Task: estimate the PBE result for a (101)-oriented surface of iron digermanide (FeGe₂) in #140 (5.6 Å thick) (remark: not the ground state).
Answer: calculated bandgap 0.00 eV
When bulk FeGe2 (I4/mcm) is measured, the band gap is 0 eV (metallic, no gap).

Q: What does HSE03 give for a 2D sheet of antimony(III) sulfide (Sb₂S₃) in #12 (1 ML)?
A: The calculated bandgap is 1.78 eV.
As measured, bulk Sb2S3 (Pnma) has a band gap of 1.62 eV.

Q: What does HSE06 give for ferroelectric LN in #161?
A: The calculated bandgap is 4.86 eV.
Experimentally, LiNbO3 (R3c) has a band gap of 4.0 eV (approximate value).

Q: What does WC give for YAlO3 in Imma?
A: The calculated bandgap is 4.32 eV.